First-principles data

AlSb in F-43m
functional: RPBE
mean atomic volume: 31.0 Å^3/atom
measured: volume 28.86 Å³/atom (diffraction)

InSbGaAl2As5 in Cm
functional: PBE+D3
mean atomic volume: 26.1 Å^3/atom

orthorhombic Ga2AlPAs2 in #44
functional: PET-OMat-S (machine-learned potential)
mean atomic volume: 22.7 Å^3/atom

GaF3 in Pm-3m
functional: LDA
mean atomic volume: 13.1 Å^3/atom
measured: GaF3 (R-3c): volume 11.77 Å³/atom (293 K, diffraction)

cubic Cd4TeSe3 in #215
functional: PBE
mean atomic volume: 31.1 Å^3/atom

tetragonal Ba2ZrHfO6 in #123
functional: SevenNet-0+D3(BJ) (machine-learned potential)
mean atomic volume: 14.9 Å^3/atom

InP in Cmc21
functional: GFN1-xTB (tight binding)
mean atomic volume: 26.7 Å^3/atom
measured: InP (F-43m): volume 25.27 Å³/atom (diffraction)

monoclinic Mg3CuCl8 in #10
functional: PBE+D3(BJ)
mean atomic volume: 21.5 Å^3/atom

orthorhombic Fe2RhCo in #63
functional: MACE-MPA-0 (machine-learned potential)
mean atomic volume: 12.7 Å^3/atom

orthorhombic SnGeSi2O8 in #47
functional: rigid-ion Morse (force field)
mean atomic volume: 9.5 Å^3/atom

monoclinic Sn2Ge4SeSTe4 in #6
functional: PBE
mean atomic volume: 28.0 Å^3/atom

RbLiO in Pnma
functional: SevenNet-0 (machine-learned potential)
mean atomic volume: 18.0 Å^3/atom
measured: volume 17.11 Å³/atom (diffraction)